First-principles data

PET-OMat-S+D3(BJ) (machine-learned potential) gives Y2Sc2InN5 (space group R3m) (+1% biaxial strain parallel to (0001)) an energy relative to the unstrained cell of 3.155 meV/atom and a mean in-plane stress, positive in tension of 3.880 GPa.

LDA predicts that TiSiO4 (space group F-43m) has a shear modulus (Hill average) of 25.59 GPa, a Young's modulus (Hill average) of 71.75 GPa, an elastic constant C11 of 144.7 GPa, an elastic constant C12 of 110.8 GPa and an elastic constant C44 of 33.69 GPa.

r2SCAN gives TiNbWN3 (space group Pm) a density of states within about 0.4 eV of the Fermi level of 0.208 states/eV per atom.

r2SCAN+D3(BJ) predicts that BiTeCl (space group P63mc) has a mean electron effective mass of 0.22 m_e. In experiments on BiTeCl (P63mc), the electron mass is 0.2 m_e (doped, in the basal plane, Shubnikov-de Haas oscillations).

MACE-MPA-0+D3(BJ) (machine-learned potential) gives HfZrGe2O8 (space group I-4) ((001)-plane biaxial strain: +1.6%, cell clamped out of plane) an energy relative to the unstrained cell of 8.991 meV/atom and a mean in-plane stress, positive in tension of 8.237 GPa.

PBE gives V2RuB2 (space group P4/mnc) a lattice constant a of 5.675 Å and a lattice constant c of 6.298 Å.

revPBE gives AuInGa4Se8 (space group F-43m) a density of states within about 0.4 eV of the Fermi level of 0.064 states/eV per atom.

MACE-MPA-0 (machine-learned potential) gives Sr2ZrSnO6 (space group P4/m) a formation energy of -2.88 eV/atom.

LDA gives GaAl2N3 (space group Immm) (-0.8% [100] uniaxial strain) a hole mass (harmonic mean over directions) of 0.678 m_e, an energy relative to the unstrained cell of 0.881 meV/atom and a uniaxial stress, positive in tension of -4.214 GPa.

HSE06 predicts that hexagonal LaBr3 (-2.4% biaxial strain parallel to (0001)) has a calculated band gap of 4.70 eV. In the lab, unstrained LaBr3 (P63/m) shows an optical gap of 5.4 eV (10 K, synchrotron luminescence excitation spectra).

AM05 gives B2 TiZn (space group Pm-3m) a formation energy of -0.19 eV/atom.

GW (G₀W₀@PBEsol) gives TiPtSi (space group F-43m) a calculated smallest direct gap of 2.285 eV.

WC gives rock-salt NbN (under 8 GPa pressure) a density of states within about 0.2 eV of the Fermi level of 0.444 states/eV per atom and a mean Fermi velocity of 8.678 10⁵ m/s.

PBE predicts that SrCaSn2O6 (space group P4/mmm) has a formation energy of -2.10 eV/atom.

PBEsol gives Os2Si3 (space group Pbcn) a mean electron effective mass of 0.36 m_e.

GFN1-xTB (tight binding) gives lonsdaleite Ge (+1.5% biaxial strain parallel to (0001)) a volume of 24.9 Å³/atom. Experimentally, unstrained Ge (Fd-3m) has a volume of 22.63 Å³/atom (diffraction).

PBE predicts that TaVC2 (space group P-6m2) (under 3 GPa pressure) has a volume of 10.0 Å³/atom.

PBE+D3(BJ) gives CdZnO2 (space group P3m1) (-1% biaxial strain in the (0001) plane) a volume of 14.1 Å³/atom.

LDA gives ZrTi3O8 (space group C222) a calculated smallest direct gap of 2.183 eV.

PBE predicts that BaMnO3 (space group P63mc) has a net magnetic moment of 0.60 μB/atom.

PBEsol predicts that In4Ga3As7 (space group R3m) ((0001)-plane biaxial strain: -3%, cell clamped out of plane) has a mean distance to the nearest neighbour of 2.481 Å, a shortest distance from As to its first shell of neighbours of 2.415 Å and a longest distance from As to its first shell of neighbours of 2.597 Å.

PBEsol gives LaBiFe2O6 (space group R3) (remark: doubtful) a volume of 11.3 Å³/atom.

MACE-MPA-0+D3(BJ) (machine-learned potential) predicts that Se (space group P21/c) (-0.5% biaxial strain parallel to (001)) has an energy relative to the unstrained cell of 0.086 meV/atom and a mean in-plane stress, positive in tension of -0.092 GPa.

PBE predicts that Ta2O5 (space group Cmmm) (+2% [010] uniaxial strain) has a calculated smallest direct gap of 2.864 eV. In the lab, unstrained Ta2O5 (Amm2) shows a band gap of 4.0 eV (powder, diffuse reflectance).

PBE gives TiCu2Al (space group P4/mmm) a lowest optical phonon at the zone centre (negative if imaginary) of 120.8 cm⁻¹.

HSE06@PBE predicts that Pb2PTaO6 (space group Amm2) has a calculated smallest direct gap of 2.800 eV.

PBE+D3(BJ) predicts that AlGa3P4 (space group P-43m) (-3% biaxial strain parallel to (001)) has a volume of 19.9 Å³/atom.

PBEsol gives HfZrTi2N4 (space group Pmmm) a volume of 10.6 Å³/atom.

LDA gives InGaSeTe (space group R3m) (-3% biaxial strain parallel to (0001)) (remark: without LO-TO splitting) a highest zone-center phonon frequency of 267 cm-1.

PET-OMat-S (machine-learned potential) gives PtSi2C2Sn (space group Imm2) (+1% [100] uniaxial strain) an energy relative to the unstrained cell of 1.203 meV/atom and a uniaxial stress, positive in tension of 2.636 GPa.

PBE predicts that Ni4SnAs10 (space group R3m) has a largest spin moment on one atom of 0.000 μB.

PET-OMat-S (machine-learned potential) predicts that Mg3Cd2Zn3Te8 (space group Cmm2) has a volume of 33.0 Å³/atom.